Calculations on Li4CuAsF3 in No. 191 (4.5 GPa) with PBEsol yield a cell volume per atom of 11 Å³/atom.
With PBEsol+D3(BJ), we obtain for LaAgSeTe in P21/c a CBM effective mass of 0.24 m₀.
With LDA, we obtain for anatase TiO2 in No. 141 (relaxed from anatase) a cell volume per atom of 11 Å³/atom. In experiments on TiO2 (I41/amd), the volume is 11.36 Å³/atom (diffraction).
Calculations on antiperovskite Sc3TlC with PBEsol yield a polycrystalline longitudinal elastic wave velocity vl of 5.912 km/s, a transverse sound velocity vt of the polycrystalline aggregate of 3.715 km/s and an elastic Debye temperature θD of 462.9 K.
With PBEsol, we obtain for SnSi5C3Ge3 in P3m1 a cell volume per atom of 15 Å³/atom.
Calculations on W6PtAl in No. 200 with PBEsol yield a ρ of 17.88 g/cm³, a mean distance to the closest neighbouring atom of 2.536 Å, a lattice parameter a of 4.974 Å and an average distance from the W site to its 14 nearest neighbors of 2.890 Å.
Calculations on NbWMo2S8 in No. 156 with PBE+D3(BJ) yield a cell volume per atom of 18 Å³/atom.
Calculations on ordered CdS0.5Se0.5 in No. 156 (same cell size and shape as Hg2SSe) with r2SCAN yield a shear modulus (VRH average) of 16.78 GPa, a polycrystalline Young's modulus (Hill) of 45.19 GPa, an elastic stiffness c11 of 72.94 GPa, an elastic stiffness c12 of 40.24 GPa and an elastic stiffness c13 of 33.42 GPa.
With PBE, we obtain for CuAl2O4 in Fd-3m a shear modulus (VRH average) of 42.18 GPa, a polycrystalline Young's modulus (Hill) of 117.6 GPa, an elastic stiffness c11 of 210.7 GPa, an elastic stiffness c12 of 170.8 GPa, an elastic stiffness c44 of 69.22 GPa and a largest local magnetic moment (spin contribution) of 0.632 μ_B.
With PET-OMAD-S (machine-learned potential), we obtain for VMo3C2 in Pc (-1% biaxial strain in the (001) plane) an energy relative to the unstrained structure of 3.627 meV per atom and an average of the two in-plane principal stresses (tension taken as positive) of -5.006 GPa.
With SevenNet-0 (machine-learned potential), we obtain for Cu2GaScO4 in No. 164 a lowest optical-branch frequency at the BZ center (negative for an imaginary mode) of 40.67 1/cm.
With PBEsol, we obtain for half-Heusler HfNiSi ((001)-plane biaxial strain: -1.5%) (remark: doubtful) an average electronic part of the relative permittivity of 19.62 and a zero-frequency electronic refractive index (directional average) of 4.430.
With PET-OMat-S (machine-learned potential), we obtain for HfW5N6 in No. 162 a ΔHf of -0.5 eV per atom.
Calculations on AlScGaN3 in No. 107 with PET-OMAD-S (machine-learned potential) yield a ΔHf of -1.1 eV per atom.
With PBE, we obtain for BaMnO3 in No. 186 a theoretical energy gap of 0.4 eV.
With LDA, we obtain for 2H epsilon-GaSe (uniaxial strain ε = +1.2% along [11-20]) a theoretical direct band gap of 0.468 eV. In experiments on unstrained GaSe (P-6m2), the smallest direct gap is 2.13 eV (10 K, quoted from Cingolani 1988).